Calculated properties

At the SevenNet-0+D3(BJ) (machine-learned potential) level, CaZnCl4 in P2/m (remark: without LO-TO splitting) shows a highest-frequency Γ mode without LO–TO splitting of 276 cm⁻¹. According to MS2, tetragonal germanium dioxide (biaxial ε∥ = +1%, (100) plane) has a computed direct gap Eg,dir of 1.317 eV. Experimentally, unstrained GeO2 (rutile, P42/mnm) has an optical gap of 5.35 eV (direct-allowed transition). At the LDA level, KLuS2 (potassium lutetium sulfide) in R-3m shows a direction-averaged hole mass mh (harmonic mean) of 0.449 m_0. According to PBEsol, RuCo3Si4 in R3 (uniaxial strain ∥ [1-100]: -1.5%) has a cell parameter along the c axis of 7.832 Å, a density of 7.255 g/cm3, a mean NN distance of 2.303 Å, a minimum first-shell distance around Ru of 2.352 Å, a first-shell Ru bond distance (max.) of 2.803 Å and an average transverse strain of 0.443 %. At the LDA level, a 2D sheet of WSSe shows a mean 2D Young's modulus of 138.4 N/m. According to PBE+D3(BJ), Bi2Te3 (bismuth telluride) in R-3m (biaxial ε∥ = +0.5%, (0001) plane) has a volume per atom of 34 A^3/atom. As measured, unstrained Bi2Te3 (R-3m) has a volume of 33.87 Å³/atom (diffraction). At the PBE+U level, Mn2SO4F2 in C2/c shows a volume per atom of 11 A^3/atom. At the PBE level, Ag3Cu3Sn2 in Pmm2 shows a DOS within ~0.2 eV of EF of 0.261 states/eV per atom.